Crystal & Symmetry & Case & Method & Theoretical band gap [eV] & measured \\
\hline
Hf$_3$TaCN$_3$ & Pmm2 & - & optB88-vdW & 0.00 & - \\
Li2MgC2O6 & R-3m & - & PBEsol0 & 5.98 & - \\
Cs$_2$MnCl$_4$Br$_2$ & I4/mmm & - & HSE & 1.58 & - \\
hcp Ag & - & shear strain of +0.75% between the [11$\bar{2}$0] and [0001] directions & HSE & 0.00 & unstrained Ag (Fm-3m): band gap 0 eV (a metal, no gap) \\
YRuSi & P-6m2 & - & r²SCAN+SOC & 0.00 & - \\
GaAl$_2$NP$_2$ & Imm2 & P = 1.5 GPa & HSE & 1.39 & - \\
ilmenite-type CaSnO$_3$ & - & - & r²SCAN & 3.79 & band gap 4.4 eV (powder, optical absorption) \\
KAlSe$_2$ & I$\bar{4}$2d & - & HSE & 3.70 & - \\